First-principles data

## Cs2SnPbCl3Br3 [Pm], at 3 GPa
HSE06@PBE results
calculated band gap: 1.55 eV

## orthorhombic Ti2SO [No. 44]
MACE-MPA-0 (machine-learned potential) results
volume per atom: 13.5 Å^3/atom

## fluorite-type strontium dichloride [No. 225]
DFT-PBE results
lowest Γ-point phonon frequency excluding acoustic modes (imaginary reported as negative): 125.9 cm^-1
direction-averaged optical dielectric constant: 2.879
n_∞ (orientational average): 1.697
optical birefringence (extraordinary minus ordinary): 0.000
experimental value: electronic permittivity 2.72 (fluorite, low temperature), refractive index 1.65 (at 589 nm)

## tetragonal NiCo5Fe4 [No. 123], under uniaxial strain of -1.5% in the [100] direction
PET-OMat-S (machine-learned potential) results
strain energy per atom: 0.632 meV atom⁻¹
uniaxial stress σ (positive in tension): -1.153 GPa

## rhombohedral CoFe3 [No. 166], under uniaxial strain of -0.5% in the [11-20] direction
DFT-PBE results
remark: doubtful
net magnetization: 1.36 Bohr magnetons per atom
experimental value: unstrained Fe0.75Co0.25 (alloy, Im-3m): saturation moment per atom 2.45 μB (magnetization)

## trigonal SnBr2 (stannous bromide) [No. 164]
DFT (LDA) results
volume per atom: 31.4 Å^3/atom

## alumotantite (aluminium tantalate), under uniaxial strain of +2% in the [010] direction
HSE06@PBE results
calculated band gap: 5.21 eV

## trigonal elemental selenium, biaxial ε_∥ = +0.8%, (10-10) plane
PBE+D3(BJ) results
remark: doubtful: the result may have an error that comes from the set-up or the analysis
mean nearest-neighbour distance: 2.446 Å

## Au2CuInSn4 [Pmn21], at 1.5 GPa
DFT-PBEsol results
lattice parameter a: 4.410 Å
lattice constant b: 10.69 Å
c: 7.635 Å
ρ: 9.664 g/cm3
mean nearest-neighbour distance: 2.714 Å
shortest Sn nearest-neighbour distance: 2.746 Å

## orthorhombic Ag3LiO2 [No. 72], biaxial ε_∥ = -1%, (001) plane
SevenNet-l3i5+D3(BJ) (machine-learned potential) results
strain energy per atom: 1.126 meV atom⁻¹
average in-plane stress (tensile positive): -1.313 GPa

## orthorhombic Al4MoTi [No. 38], biaxial ε_∥ = +1%, (010) plane
EAM (force field) results
remark: doubtful: it relaxed to a cell whose proportions differ from the given one's by over 8%
volume per atom: 17.3 Å^3/atom

## orthorhombic ordered In0.5Ga0.5Te [No. 23], biaxial ε_∥ = +1%, (010) plane
DFT-HSE06 results
calculated band gap: 0.00 eV

## rhombohedral Co3MnLi4O8 [No. 166]
PET-OMat-S (machine-learned potential) results
ΔE (vs. P2/m phase): 6.67 meV atom⁻¹

## rhombohedral ordered Sc0.5In0.5N [No. 166]
rev-vdW-DF2 results
volume per atom: 12.2 Å^3/atom

## orthorhombic ordered Mg0.4Hg0.6Se [No. 44]
SevenNet-l3i5 (machine-learned potential) results
formation energy from the elements: -0.60 eV atom⁻¹

## cubic zirconium mononitride
DFT-PBE results
elastic stiffness coefficient c44: 122.0 GPa
VRH Poisson's ratio: 0.246
longitudinal sound speed in the polycrystalline material: 7.950 km/s
polycrystalline transverse sound velocity: 4.614 km/s
Debye temperature derived from elastic moduli: 665.0 K
experimental value: C44 138 GPa (295 K, neutron scattering), Poisson's ratio 0.25, Debye temperature 515 K (B1, calorimetric, computed per mole of metal atoms, not per mole of all atoms, low-temperature specific heat)

## trigonal ordered CdSe0.5Te0.5 [No. 156]
RPBE+D3 results
remark: doubtful: it includes the strain energy of another functional's geometry
ΔE (vs. P-4m2 phase): 1.41 meV atom⁻¹

## 3C-SiC [F-43m], -1% biaxial strain in the (111) plane
GW (G0W0 from PBE) results
calculated band gap: 2.09 eV
experimental value: unstrained SiC (3C, F-43m): band gap 2.39 eV (298 K)

## HfS2 (hafnium disulphide), 2D slab
rev-vdW-DF2 results
electron affinity χ: 5.31 eV

## cubic perovskite strontium tin oxide, at a pressure of 4 GPa
r2SCAN+SOC results
remark: doubtful
m_h* (harmonic average over directions): 1.001 mₑ

## Sb2Se3 (antimony(III) selenide), 2D slab, isotropic in-plane strain of +2%
DFT-PBEsol results
electron effective mass: 0.12 mₑ

## orthorhombic ordered Pt2Si0.5Ge2.5 [No. 44]
DFT-r2SCAN results
formation energy from the elements: 0.00 eV atom⁻¹

## orthorhombic SnNiCuPd [No. 31]
rev-vdW-DF2 results
average DOS within approximately ±0.2 eV of the Fermi level: 0.498 states/eV per atom

## hexagonal LuBe2N2Cl [No. 187]
DFT-PBE results
remark: doubtful
m_h* (harmonic average over directions): 1.118 mₑ